Simulation summary

PET-MAD-S 1.6 (machine-learned potential) run on Al₂Ga₃In₂P₇ [#160] finished: elastic constant C44 = 36.22 GPa, Poisson's ratio (Hill average) = 0.264, Vickers hardness (empirical estimate) = 6.294 GPa, longitudinal speed of sound in a polycrystal = 5.807 km/s, transverse speed of sound in a polycrystal = 3.289 km/s, elastic Debye temperature = 389.5 K
LAK run on Sn₆SiC [#156], +1.5% biaxial strain in the (0001) plane finished: density of states within about 0.2 eV of the Fermi level = 0.185 states/eV per atom
r2SCAN run on LaYCu2 [Amm2], on the lattice of LaYPd2 finished: phonon-limited resistivity at 300 K = 65.9 μΩ cm
PBEsol run on NiAuO₂ [#194] finished: energy of formation = -0.60 eV/atom
evGW0@r2SCAN run on ZnHg₂MgTe₄ [#25], on the lattice of CdHg2ZnTe4 finished: computed smallest direct gap = 1.149 eV
PET-MAD-S 1.6 (machine-learned potential) run on Ga₄ZnCaO₈ [#216] finished: volume = 11.0 Å³/atom
r2SCAN50 run on SiGe₃O₈ [#81], -2.4% biaxial strain in the (001) plane finished: computed smallest direct gap = 10.14 eV, energy relative to the unstrained cell = 2.279 meV/atom, mean in-plane stress, positive in tension = -0.961 GPa
HSE06 run on InKRb₂I₄ [#10] finished: volume = 48.1 Å³/atom
PBEsol run on Ga₇P₂As₅ [#160] finished: transverse speed of sound in a polycrystal = 3.025 km/s, elastic Debye temperature = 357.1 K
LDA run on Ta₂MgSe₆ [#44] (remark: doubtful: it includes the strain energy of another functional's geometry) finished: energy of formation = -0.60 eV/atom
HSE06 run on MnCrNb₂ [#225], +1% uniaxial strain along [001] (remark: without LO-TO splitting) finished: top optical phonon = 279 cm-1
r2SCAN run on CoHf₃ [#123] finished: volume = 18.6 Å³/atom
HSE06 run on In₂Cu₄La [#139] finished: density of states within about 0.2 eV of the Fermi level = 0.273 states/eV per atom
r2SCAN+D4 run on Tl₂CuAgS₄ [#82] finished: volume = 23.6 Å³/atom
r2SCAN run on CoNi [#70] finished: net moment = 1.27 μB/atom; vs experiment: Co0.5Ni0.5 (alloy, Fm-3m): saturation moment per atom 1.14 μB
LDA run on Al4SnO8 [C2/m] finished: mean electron mass = 0.41 m_e
r2SCAN run on potassium fluoroselenite [#11], -0.8% uniaxial strain along [100] finished: volume = 18.3 Å³/atom
PBEsol run on NbHf₂As [#123] finished: bulk modulus = 145 GPa
LDA run on calcium nitride bromide [#166] finished: volume = 19.0 Å³/atom
r2SCAN run on Ni₂CoPt₆Cd₃ [#12] (remark: doubtful: the result may have an error that comes from the set-up or the analysis) finished: lowest optical phonon at the zone centre (negative if imaginary) = -200.9 cm⁻¹
HSE06 run on monoclinic Cu₂SiS₃, +3.6% uniaxial strain along [001] finished: computed smallest direct gap = 2.206 eV, energy relative to the unstrained cell = 7.270 meV/atom, uniaxial stress, positive in tension = 3.656 GPa; vs experiment: unstrained Cu2SiS3 (Cc): band gap 2.56 eV (powder)
r2SCAN+D3(BJ) run on Hf3S2Se3Te [Cm] finished: volume = 25.3 Å³/atom
r2SCAN run on GaAlSc₆N₂ [#225] finished: lattice constant a = 8.773 Å, density = 3.880 g/cm³, mean distance to the nearest neighbour = 2.375 Å
r2SCAN run on SnCa₆S₈ [#225] finished: volume = 24.3 Å³/atom